| formula | space group | system | measured | method | remark | result |
|---|---|---|---|---|---|---|
| LiAlS2 | R3m | (11-20) surface, 7.6 Å film | - | PBE+D3(BJ) | - | calculated minimum direct energy gap 2.568 eV |
| InBP$_2$ | R3m, no. 160 | Ge at the In position, site fraction 1/7 | - | PBEsol | - | near-Fermi-level density of states (DOS, window half-width ≈ 0.4 eV) 0.164 states/eV per atom |
| Al$_2$InP$_3$ | P3m1, no. 156 | (11$\bar{2}$0) face, 7.9 Å thick film | - | HSEsol | - | ionization potential (IP) 6.09 eV |
| HfNbN2 | P-6m2 | (11-20) surface, 7.6 Å film | - | PBE | - | near-Fermi-level density of states (DOS, window half-width ≈ 0.2 eV) 0.564 states/eV per atom |
| CdAl2HfO6 | P-3m1 | - | - | PBE | - | electron effective mass m* 0.33 m_0 |
| HfZrSe2Te2 | P3m1 | As substituting for Se (next to 3 Hf), 1 in 8 | - | r²SCAN+D3(BJ) | - | near-Fermi-level density of states (DOS, window half-width ≈ 0.4 eV) 0.187 states/eV per atom |
| 4H-silver | P6$_3$/mmc, no. 194 | (0001) face, 11.7 Å thick film | Ag (Fm-3m): mean surface energy = 1.14 J/m² | PBEsol | - | surface energy γ 1.00 J m-2 |
| CoNiSi4 | R-3m | (11-20) surface, 7.6 Å film | - | PBE | - | surface energy γ 1.48 J m-2 |
| molysite (FeCl3) | R-3 | sheet, 2 layers | - | r²SCAN+rVV10 | not the ground state | electron affinity χ 6.56 eV |
| Ba2FeTaO6 | P4/mmm | neutral Ba vacancy, 30-atom cell | - | PBE | not the ground state | mean outward relaxation of the nearest neighbours around the defect 0.016 Å; max. displacement of host atoms 0.287 Å |
| L21 SnMnNi$_2$ | - | (1 1 0) face, 6.3 Å thick film | - | CHGNet 0.3.0 (machine-learned potential) | - | surface energy γ 0.79 J m-2 |
| 4H-germanium | - | (0001) face, H-capped slab of thickness 19.7 Å | - | PBE | - | ionization potential (IP) 4.23 eV |
| ZrHf$_2$S$_3$ | R32, no. 155 | - | - | MACE-MPA-0 (machine-learned potential) | - | volume 17.3 A^3/atom |
| TiO2 | Pnma | (010) surface, 5.7 Å film | TiO2 (anatase, I41/amd): ionisation energy = 7.3 eV (valence band maximum relative to vacuum) | LDA | - | ionization potential (IP) 8.13 eV |
| calcium fluoride | I4/mmm, no. 139 | neutral H interstitial, Ca-rich chemical potentials, 24 atoms per supercell, biaxial ε$_∥$ = +1.5% in (001) | - | r2SCAN | doubtful: it includes the strain energy of another functional's geometry | ΔE$_f$ 2.49 eV |
| Ge$_2$SiN$_4$ | P2$_1$/m, no. 11 | Al at the Ge position (site 2 of 2), site fraction 1/8 | - | PET-OMat-S (machine-learned potential) | - | substitution energy E$_{sub}$ -1.57 eV |
| ordered Cd$_{0.5}$Hg$_{0.25}$Zn$_{0.25}$Te | I$\bar{4}$, no. 82 | Ga at the Hg position, site fraction 1/4 | - | PBE+D3(BJ) | - | substitution energy E$_{sub}$ 0.25 eV |
| vysotskite (PdS) | P42/m | neutral Pd vacancy (site 2 of 3), 32-atom cell | - | WC | - | calculated energy of the lowest unoccupied state relative to the highest occupied state 0.000 eV |
| Cd$_2$CaC$_3$N$_6$ | C2/m, no. 12 | (0 1 0) face, 16.0 Å thick film | - | r2SCAN | - | electron affinity χ 2.53 eV |
| Au | Fm-3m | - | volume = 16.96 Å³/atom (diffraction) | PBE | - | volume 17.9 A^3/atom |
| fergusonite lutetium tantalate | C2/c, no. 15 | (0 1 0) face, 16.3 Å thick film | - | PBE | - | electron affinity χ 3.66 eV |
| NiRuSi$_2$ | Pmn2$_1$, no. 31 | (0 1 0) face, 16.4 Å thick film | - | PBE | - | WF 4.60 eV |
| ordered Hf$_{0.75}$Ti$_{0.25}$N | P$\bar{1}$, no. 2 | Mo at the Hf position (site 2 of 2), +1.5% equibiaxial strain in (010) ∥ cubic {110}, replacing 1 in every 12 | - | MACE-MPA-0 (machine-learned potential) | - | substitution energy E$_{sub}$ 2.88 eV |
| CuCo | R$\bar{3}$m, no. 166 | (11$\bar{2}$0) face, 7.4 Å thick film | - | PBEsol | - | surface energy γ 2.35 J m-2 |
| BiOBr | - | Sn substituting for Bi in a sheet, 1 in 8 | - | PBEsol | - | lattice parameter a 3.875 Å; vertical distance between the top and bottom atoms 5.663 Å; mean distance between the dopant and its 4 nearest neighbours 2.199 Å; relative change in area per atom -0.856 % |
| In2Al2N3P | Cm | (010) surface, 7.0 Å film | - | HSE06 | - | electron affinity χ 3.96 eV |
| NbScC$_2$ | R$\bar{3}$m, no. 166 | neutral vacancy on the Nb sublattice, 28-atom simulation cell | - | r2SCAN | - | near-Fermi-level density of states (DOS, window half-width ≈ 0.4 eV) 0.345 states/eV per atom |
| Ga$_2$Sc$_2$Li | P4/mbm, no. 127 | (1 0 0) face, 6.9 Å thick film | - | rev-vdW-DF2 | doubtful: it includes the strain energy of another functional's geometry | surface energy γ 1.50 J m-2 |
| MoFeGe$_2$ | P2$_1$, no. 4 | (0 0 1) face, 9.8 Å thick film | - | PBE | - | surface energy γ 1.82 J m-2 |
| Al3PAsSb | P3m1 | - | - | HSE06+D3(BJ) | - | calculated band gap 1.28 eV |
| rock-salt hafnium nitride | - | (0 0 1) face, 9.0 Å thick film | - | PBE | - | near-Fermi-level density of states (DOS, window half-width ≈ 0.2 eV) 0.430 states/eV per atom |
| ordered Hf$_{0.8}$Ti$_{0.2}$S$_2$ | C2/m, no. 12 | two-dimensional crystal, 1L | - | PBE+D3(BJ) | - | hole effective mass (harmonic mean over directions) 0.232 m_0 |